First-principles data

zirconium titanium telluride (ZrTiTe4) [P2/m, #10] (+2.4% biaxial strain in the (100) plane) was studied in r²SCAN+D3(BJ) (remark: without LO-TO splitting), where its highest zone-center phonon frequency equals 237 cm-1.

Within HSE, InGa5Sb6 [R3] (+1% biaxial strain in the (0001) plane) is found to have a volume of 30.3 Å³/atom.

Within GGA-PBEsol, NiAs-type PtSn [P63/mmc] is found to have a density of states within about 0.2 eV of the Fermi level of 0.366 states/eV per atom, a mean Fermi velocity of 9.685 10⁵ m/s, a Drude plasma energy (mean over directions) of 7.291 eV, a Drude plasma energy (in the basal plane) of 7.948 eV, a Drude plasma energy (along c) of 5.754 eV and a resistivity times mean free path, ρλ (mean over directions) of 10.14 10⁻¹⁶ Ω m².

Within RS-DDH, PH2F3 [Cmcm, #63] (at 1.5 GPa) is found to have a calculated smallest direct gap of 11.50 eV.

intermetallic La2Co5PtAl4 [Cmmm, #65] was studied in GGA-PBEsol, where its Poisson's ratio (Hill average) equals 0.272, its longitudinal speed of sound in a polycrystal equals 5.455 km/s, its transverse speed of sound in a polycrystal equals 3.053 km/s and its elastic Debye temperature equals 406.3 K.

Within HSEsol, intermetallic TiW2Co [Imm2, #44] (remark: without LO-TO splitting) is found to have a highest zone-center phonon frequency of 307 cm-1.

In2Ge2O7 [P2_1/c, #14] was studied in r²SCAN+D3(BJ), where its volume equals 12.7 Å³/atom. Experimentally, In2Ge2O7 (C2/m) has a volume of 12.73 Å³/atom (300 K, diffraction).

Within TASK, wurtzite-derived ZnSiN2 (+0.5% biaxial strain in the (001) plane) is found to have a calculated smallest direct gap of 4.955 eV.

niobium phosphide (NbP2) [C2/m, #12] was studied in r²SCAN, where its volume equals 16.1 Å³/atom.

Within DFT-LDA, Cs2Sn2Br5I [Amm2, #38] is found to have a formation energy of -1.47 eV/atom.

Within GGA-PBEsol, cadmium zinc telluride (CdZn3Te4) [R3m, #160] (+1.5% uniaxial strain along [11-20]) is found to have a calculated smallest direct gap of 0.820 eV.

Within TPSS, LiNbO3-type MgTiO3 [R3c] is found to have a mean electron effective mass of 1.82 m_e.

Within WC, intermetallic Cu6InSn [Fm-3m, #225] (on the lattice of Ag6InSn) is found to have a density of states within about 0.2 eV of the Fermi level of 0.384 states/eV per atom.

Within PET-OMat-S (machine-learned potential), intermetallic CdLaAuGa [F-43m, #216] is found to have a longitudinal speed of sound in a polycrystal of 2.912 km/s, a transverse speed of sound in a polycrystal of 1.209 km/s and an elastic Debye temperature of 142.9 K.

intermetallic PdPt3Zn4 [P4/mmm, #123] was studied in GGA-PBEsol, where its bulk modulus equals 194 GPa.

Within GFN1-xTB (tight binding), gallium aluminum phosphide (Ga4AlP5) [R3m, #160] is found to have a volume of 22.3 Å³/atom.

Within rSCAN, intermetallic AgPdZn2 [P4/mmm, #123] is found to have a density of states within about 0.2 eV of the Fermi level of 0.313 states/eV per atom.

Within GGA-PBEsol, copper silver aluminum oxide (Cu2AgAl3O6) [C2/m, #12] is found to have a mean electron effective mass of 0.62 m_e.

Within LDA+U, Ag3VS3Se [R3m, #160] (remark: without LO-TO splitting) is found to have a highest zone-center phonon frequency of 401 cm-1.

Zr2TaC3 [P-3m1] was studied in RPA@r²SCAN (remark: doubtful: it includes the strain energy of another functional's geometry), where its formation energy equals -0.95 eV/atom.

Within GGA-PBEsol, Ca4N2ClI [P-6m2] (at 4 GPa) is found to have a volume of 19.1 Å³/atom.

zirconium tin selenide (ZrSn3Se8) [R-3m, #166] was studied in sX-LDA, where its calculated band gap equals 0.23 eV.

intermetallic RuPtZnAl [F-43m, #216] was studied in DFT-LDA, where its formation energy equals -0.62 eV/atom.

Within PET-OMat-S (machine-learned potential), magnesium cadmium telluride (MgCd3Te4) [Pmm2, #25] is found to have a lowest optical phonon at the zone centre (negative if imaginary) of 32.05 cm⁻¹.